Simulation summary

PW91 run on La1 Ni2 (space group #227), lattice parameters set to HfNi2 values finished: magnetization M = 0.00 Bohr magnetons per atom
LDA run on wurtzite BeTe (space group P63mc) finished: volume per atom = 21.5 Å³/atom
PET-OMat-S (machine-learned potential) run on zinc gallium telluride (space group #39) finished: total-energy difference E − E(ordered I-4) = 8.132 meV atom⁻¹
PBE+D3(BJ) run on Au4 Ga1 Pb1 (space group #146), at 12 gigapascals finished: average DOS within approximately ±0.2 eV of the Fermi level = 0.292 states/eV per atom
MACE-MPA-0 (machine-learned potential) run on C2 Nb1 Si1 (space group #156) finished: volume per atom = 12.6 Å³/atom
PET-OMat-S (machine-learned potential) run on In2GaAs3 (space group P63mc) finished: volume per atom = 27.8 Å³/atom
PBE run on N3 Ta2 V1 (space group #187) finished: E_f = -1.31 eV/atom
PBE run on Fe5 Ir1 Rh4 (space group #83) finished: E_f = -0.05 eV/atom
LDA run on Ge2 Sb1 Sc1 Se5 (space group #156) finished: volume per atom = 23.4 Å³/atom
PET-OMat-S (machine-learned potential) run on gamma-Nb4N3 (space group #139), -1.5% isotropic strain within the (110) plane finished: elastic strain energy = 7.430 meV atom⁻¹, mean in-plane stress σ_∥ (positive = tensile) = -6.521 GPa
GFN1-xTB (tight binding) run on SiGe (space group Pmma), -2.4% uniaxial strain along [001] (remark: without LO-TO splitting) finished: highest optical phonon frequency at Γ = 441 1/cm; vs observed: Si0.5Ge0.5 (diamond-type random alloy, Fd-3m): highest zone-centre phonon = 490 cm⁻¹ (film, 300 K, Raman scattering)
PBEsol run on Hf3 O8 Si1 (space group #10), at 10 gigapascals finished: conduction-band effective mass = 0.62 m_e
PBE run on Ga1 In1 P2 (space group #156) (remark: without LO-TO splitting) finished: highest optical phonon frequency at Γ = 338 1/cm; vs observed: Ga1 In1 P2 (alloy, F-43m): highest zone-centre phonon = 372 cm⁻¹ (infrared transmission)
PBE run on Ga2 Na2 S3 Se1 (space group #6), lattice parameters set to In2Ga2S3Se values finished: mean NN distance = 2.607 Å, mean Na-site bond distance (CN = 4) = 3.167 Å
PW91 run on Si2 Ti1 Zr1 (space group #26) (remark: doubtful: it includes the strain energy of another functional's geometry) finished: E_f = -0.79 eV/atom
vdW-DF-cx run on rubidium tetrachlorocuprate (space group #64) finished: magnetization M = 0.13 Bohr magnetons per atom